First-principles data

| compound | symmetry | system | functional | remark | result | lab value |
|---|---|---|---|---|---|---|
| tetragonal Cs3AgAuI | I4/mmm, no. 139 | - | AM05 | - | electron effective mass m* 0.32 m_e | - |
| trigonal Mg3Mn3Se4Te2 | P3m1, no. 156 | - | DFT-HSE06 | not the ground state; without LO-TO splitting | top zone-centre optical mode 308 cm⁻¹ | - |
| tetragonal Hf3Te2 | I4/mmm, no. 139 | - | HSE06+D3(BJ) | - | mean atomic volume 22.8 Å³ per atom | - |
| Heusler ScCo2Sn | - | - | DFT-HSE06 | doubtful | mean atomic volume 16.3 Å³ per atom | volume = 14.81 Å³/atom (diffraction) |
| rhombohedral magnesium telluride (MgTe) | R-3m, no. 166 | under biaxial strain of +0.5% in the (0001) plane | MACE-MPA-0+D3(BJ) (machine-learned potential) | - | mean atomic volume 32.3 Å³ per atom | unstrained MgTe (P63mc): volume = 33.00 Å³/atom (diffraction) |
| VRuF6 | R-3 | - | DFT-PBEsol | without LO-TO splitting | top zone-centre optical mode 536 cm⁻¹ | - |
| 1T-niobium(IV) sulfide | - | - | vdW-DF2 | - | DOS within ~0.4 eV of EF 0.632 states/eV per atom | - |
| orthorhombic In4AlP3Sb2 | Imm2, no. 44 | - | DFT-HSE06 | - | mean atomic volume 28.0 Å³ per atom | - |